Computed values

1. orthorhombic Rb2PdTe2 (No. 71), biaxial ε_∥ = -1.5%, (001) plane: PET-OMat-S (machine-learned potential) cell volume per atom 35.5 A^3/atom
2. monoclinic Cd2MnZnO4 (No. 8): PBE formation energy -1.17 eV/atom
3. tetragonal ReMoO6 (No. 99): PBEsol ΔE vs. P4212 order -6.582 meV atom⁻¹
4. cubic Ba2BiSbO6, biaxial ε_∥ = +1.2%, (001) plane: PBE cell volume per atom 16.5 A^3/atom; vs experiment: unstrained Ba2BiSbO6 (Fm-3m): volume 15.79 Å³/atom (diffraction)
5. monoclinic Co2GeSi (No. 4), +1% [100] uniaxial strain: PBEsol cell volume per atom 11.3 A^3/atom
6. MgCd7Se3Te5 (Cm), +0.5% uniaxial strain along [010]: PBE maximum first-shell Mg–neighbour separation r_max 2.857 Å, average transverse strain -0.167 %
7. monoclinic CoAu2Cu (No. 12), biaxial ε_∥ = -1%, (100) plane: LDA DOS near E_F (about ±0.2 eV) 1.072 states/eV per atom, mean Fermi velocity ⟨v_F⟩ 2.651 10⁵ m/s, spin polarization P close to the Fermi level -70.36 %, highest spin magnetic moment among all atomic sites 1.606 μ_B
8. monoclinic Sn3GeO4 (No. 8): MACE-MPA-0 (machine-learned potential) (remark: doubtful: it includes the strain energy of another functional's geometry) formation energy -1.24 eV/atom
9. trigonal MgAl2CGe (No. 156): PET-OMat-S (machine-learned potential) cell volume per atom 15.7 A^3/atom
10. monoclinic NaCdBO3 (No. 15): PBEsol formation energy -1.83 eV/atom
11. Pb2HfZrO6 (P4mm): SevenNet-l3i5+D3(BJ) (machine-learned potential) (remark: without LO-TO splitting) highest phonon wavenumber at q = 0 (without LO–TO splitting) 772 cm⁻¹
12. trigonal Sn2Ge3Si3 (No. 156): LDA a-axis length 4.057 Å, c-axis lattice parameter 13.36 Å, density 4.705 g cm⁻³, average nearest-neighbour interatomic distance 2.451 Å
13. tetragonal Al2NP (No. 115), biaxial ε_∥ = +2.4%, (110) plane: PBEsol computed energy band gap 0.00 eV
14. monoclinic Fe3Ni3Se8 (No. 12), biaxial ε_∥ = -3%, (001) plane: LDA DOS near E_F (about ±0.4 eV) 0.797 states/eV per atom, spin polarization P close to the Fermi level -7.50 %, highest spin magnetic moment among all atomic sites 0.542 μ_B, mean in-plane normal stress in the tension-positive convention -7.222 GPa
15. tetragonal GeGa2Te4 (No. 119), keeping the GeSc2Te4 lattice: PBE DOS near E_F (about ±0.2 eV) 0.621 states/eV per atom
16. Ge2SSe, atomically thin sheet, ε_biax = +1% in plane: PBEsol E_vac − E_CBM 3.43 eV